According to r²SCAN, Cs2NaS (space group P4/nmm) has a volume per atom of 46.5 Å³/atom.
At the rev-vdW-DF2 level, CdHRaTl (space group P4/nmm) shows a net magnetization of 0.00 Bohr magnetons per atom.
At the r²SCAN+rVV10 level, GeHg2Se4 (space group I-4) shows a largest principal effective mass of holes of 0.68 mₑ, a density of states effective mass of holes mdh of 1.61 mₑ, an energy separation between the highest and second-highest valence bands at the VBM k-point of 0.00 eV and a minimum energy spacing between the highest and second-highest valence bands near the band edge of 0.00 eV.
According to r²SCAN, KSrNbO4 (space group P4/nmm) has an electronic dielectric constant of 4.01, a lowest optical phonon frequency at Γ of 44 cm-1, a maximum phonon frequency ω_max at Γ (with NAC) of 815 cm-1 and a lowest polar phonon frequency of 64 cm-1.
At the r²SCAN level, CaMgO6Sn2 (space group R3) (temperature: 300, carriers: electrons, doping: 19) shows an AMSET n-type PF_best/PF_worst at 300 K and the optimal doping for the best axis of 1.2, a maximum figure of merit zT under electron doping at 300 K using an assumed lattice thermal conductivity of 0.10, an electron DP constant of 4.5 eV, an optical dielectric constant (AMSET input) of 3.6, a DC dielectric constant specified in the AMSET settings of 10.3 and an effective polar phonon frequency in energy units of 71 meV.
At the PBEsol level, CdLiMgSn (space group F-43m) shows a net magnetization of 0.00 Bohr magnetons per atom.
According to r²SCAN+rVV10, Br2HgLi2O (space group Cmc2_1) has a max. k_t² of 9.7 %, a highest longitudinal piezoelectric charge constant of 15.8 pC/N, a maximum longitudinal piezoelectric constant e33 of 0.73 C m⁻², a largest thin-film transverse piezoelectric coefficient e31,f of 0.39 C m⁻², a g33,max of 161.7 mV m/N and a (e31,f²/ε)_max of 1.6 GPa.
At the r²SCAN level, PbS2V (space group P6_3/mmc) shows a calculated band gap of 0.00 eV.
According to r²SCAN, BNb2Sn (space group P6_3/mmc) has a lowest principal resistivity ρ_min at 300 K (phonon scattering only) of 19.27 micro-ohm cm, a ratio of the largest to the smallest principal resistivity of 1.49, an electrical resistivity due to phonon scattering at 77 K, calculated with Ziman's formula and the r2SCAN functional of 2.86 micro-ohm cm, a phonon-limited (1/ρ)(dρ/dT) at T = 300 K from r2SCAN of 0.392 % per K, a Drude relaxation time at 300 K (r2SCAN) of 10.2 fs and an unscreened plasma frequency ωp from the r²SCAN functional of 4.70 eV.
At the r²SCAN level, InPb (space group P4/mmm) shows a density of 9.25 g/cm^3, an atomisation energy per atom of 2.59 eV atom⁻¹ and a density of states at the Fermi level of 0.48 per eV per atom.
Experiment gives BiSeI (Pnma) a volume of 32.34 Å³/atom (293 K, diffraction). According to r²SCAN+rVV10, BiSeI (bismuth selenide iodide) (space group Pnma) has a volume per atom of 33.0 Å³/atom.
At the r²SCAN level, PrInSn2 (space group P4/mmm) shows a density of 7.60 g/cm^3, a signed distance to the hull of all other phases (positive above) of 5 meV/atom and a density of states at the Fermi level of 0.40 per eV per atom.
According to HSE06, AgNO3·H2O (space group C2) has a calculated minimum direct energy gap of 4.10 eV.
According to HSE06, HgCrO4 (mercury(II) chromate) (space group I4_1/amd) has a calculated band gap of 3.17 eV.
At the r²SCAN+rVV10 level, As4Cd3InRb2 (space group Cm) shows a degree of current spin polarization (negative when minority-spin dominated) of 0.0 %, an rms Fermi velocity of 3.56 10⁵ m/s, a minimum plasma frequency over all directions of 1.07 eV, a ρλ product of 55.3 10⁻¹⁶ Ω m², a resistivity times electron mean free path along the axis where the product is smallest of 35.5 10⁻¹⁶ Ω m² and a product of bulk resistivity and mean free path along the least favourable axis of 158.9 10⁻¹⁶ Ω m².
According to r²SCAN, SnO (tin(II) oxide) (space group Pmc2_1) has an electronic dielectric constant of 6.95.
At the r²SCAN+rVV10 level, F4NbOTl (space group Pbcm) shows a volume per atom of 15.7 Å³/atom.
At the r²SCAN level, Sr2Os3B5 (space group C2) shows a volume per atom of 14.6 Å³/atom.
When ClF3Sn2 (P212121) is measured, the volume is 20.39 Å³/atom (diffraction). At the r²SCAN+rVV10 level, ClF3Sn2 (space group Cmcm) shows a volume per atom of 19.9 Å³/atom.
At the r²SCAN level, HN3Ti4 (space group Pm-3m) shows a formation energy of -1.55 eV atom⁻¹.
According to the static χ⁽²⁾, static, by perturbation theory, TlF (thallium monofluoride) (space group Pbcm) has a largest zero-frequency second-harmonic coefficient d for co-polarized fields of 0.00 pm/V and a powder-averaged static SHG coefficient of 0.00 pm/V.
Experiment gives PbV2O6 (Pnma) a formation enthalpy of -1842 kJ/mol (room-temperature solution calorimetry). According to r²SCAN, PbV2O6 (space group P-31m) has a formation energy of -2.23 eV atom⁻¹.
At the r²SCAN level, SnF2 (tin difluoride) (space group P4/nmm) shows a net magnetization of 0.00 Bohr magnetons per atom.
At the r²SCAN+rVV10 level, PbICl (lead chloroiodide) (space group Pnma) shows an εs of 68.7.
According to r²SCAN, Li3PS4 (lithium tetrathiophosphate) (space group I-42m) has a net magnetization of 0.00 Bohr magnetons per atom.
According to r²SCAN+rVV10, GeKP (space group R3m) has a largest principal effective mass of holes of 2.41 mₑ, an energy separation between the highest and second-highest valence bands at the VBM k-point of 0.92 eV, a smallest vertical gap to the next band up among states near the conduction band edge of 1.07 eV, a minimum energy spacing between the highest and second-highest valence bands near the band edge of 0.82 eV, a larger of the average electron and hole effective masses of 0.43 mₑ and an electron–hole directional contrast of 30.2.
At the HSE06 level, CsCuIn2S4 (space group I-4m2) shows a calculated band gap of 1.64 eV.
At the isotropic Eliashberg theory in PBEsol level, Be2IrPd (space group Fm-3m) shows an isotropic Migdal–Eliashberg critical temperature of 0.0 K.
According to r²SCAN, HfMoTe (space group P4/nmm) has an electron-phonon resistivity at 300 K of 69.5 micro-ohm cm.
According to r²SCAN, TlNi2S3 (space group P-3m1) has an εs of 26.6.
At the r²SCAN level, Li2SiN2 (space group I-42d) shows a density of 2.53 g/cm^3 and an atomisation energy per atom of 4.60 eV atom⁻¹.
According to r²SCAN+rVV10, FeHfTe (space group F-43m) has a net magnetization of 0.00 Bohr magnetons per atom.